Computed values

| Crystal | Space group | System | Method | Theoretical band gap [eV] | experimental value |
|---|---|---|---|---|---|
| C₁₂H₇NO₃ | P-1, triclinic | under an applied pressure of 3 GPa | HSE06+D3 | 2.66 | - |
| TiTe₃ | P2₁/m, monoclinic | [100] axis strained uniaxially by -1.5% | v2-sregTM | 0.00 | - |
| Ga2AlPSe3 | Cm | - | r2SCAN meta-GGA | 0.96 | - |
| Cu₂InSn | Pmmn, orthorhombic | input structure in space group P21/m | DFT-LDA | 0.00 | - |
| brannerite-type ZnV₂O₆ | - | - | HSE06 hybrid DFT | 3.63 | band gap = 2.09 eV (powder, diffuse reflectance) |
| CoZr4N5 | I4/m | spins alternating (001) planes | HISS | 0.00 | - |
| NiNa₂Mn₂O₆ | R3, rhombohedral | in the unit cell of NiAg₂Mn₂O₆ | B1WC | 2.99 | - |
| PtZrSnSe₆ | P-31c, trigonal | - | HSE06 hybrid DFT | 1.10 | - |